First-principles data

BaSbTe3 [P2_12_12_1, No. 19]
functional: r²SCAN+rVV10
V/N: 36 A^3/atom
measured: volume 35.51 Å³/atom (diffraction)

Ni5ZrO4(BO3)2 [Pmc2_1, No. 26]
functional: r²SCAN+U
V/N: 10 A^3/atom

KTaO3 [Pm-3m]
functional: r²SCAN+rVV10
V/N: 13 A^3/atom
measured: volume 12.69 Å³/atom (298 K, diffraction)

Mg7Ta16AsO48 [Fmmm, No. 69]
functional: HSE06
V/N: 11 A^3/atom

La3PbO [Pm-3m, No. 221]
functional: r²SCAN+rVV10
V/N: 26 A^3/atom

Rh5Ga2As [Pbam]
functional: r²SCAN
V/N: 14 A^3/atom

A15 Mo3Ge [Pm-3n]
functional: r²SCAN
V/N: 15 A^3/atom

Gd15LuBi16O48 [R3, No. 146]
functional: r²SCAN
V/N: 16 A^3/atom

Ca4In2O [I4_1/amd, No. 141]
functional: r²SCAN+rVV10
V/N: 24 A^3/atom

TlLa2I2 [R-3m, No. 166]
functional: r²SCAN+rVV10
V/N: 39 A^3/atom

TiTaSe [P4/nmm, No. 129]
functional: r²SCAN+D4
V/N: 19 A^3/atom

Pd3Bi2S2 [C2/m]
functional: r²SCAN+rVV10
V/N: 21 A^3/atom